Crystal & Space group & Theory & Calculated VBM–CBM gap [eV] & expt. \\
\hline
monoclinic Ba$_{2}$O(OH)$_{2}$ & #12 & HSE06 hybrid DFT & 4.4 & - \\
Ba2SnSe3F2 & Pnma & HSE06 hybrid DFT & 2.8 & Ba2SnSe3F2 (orthorhombic): band gap = 2.49 eV \\
monoclinic CaMg$_{3}$Si$_{4}$O$_{12}$ & #5 & HSE06 hybrid DFT & 6.7 & - \\
orthorhombic BaAg$_{2}$GeTe$_{4}$ & #23 & r2SCAN+rVV10 & 0.0 & - \\
tetragonal AgHg$_{2}$InSe$_{4}$ & #121 & HSE06 hybrid DFT & 0.4 & - \\
orthorhombic Li$_{2}$SiO$_{3}$ & #36 & HSE06 hybrid DFT & 7.2 & - \\
Ba3CrO6 & Cmc21 & HSE06 hybrid DFT & 1.9 & - \\
layered Li2MnO3 & C2/m & r2SCAN+U & 2.9 & band gap = 2.17 eV (powder, diffuse reflectance) \\
cubic Mn$_{2}$RuAl & #216 & r2SCAN meta-GGA & 0.0 & - \\
Se2I2 & Aea2 & HSE06 hybrid DFT & 1.8 & - \\
BaZrTe3 & Pnma & r2SCAN meta-GGA & 0.1 & - \\
triclinic Li$_{2}$C$_{6}$H$_{4}$O$_{8}$S$_{2}$·4H$_{2}$O & #2 & HSE06 hybrid DFT & 4.3 & - \\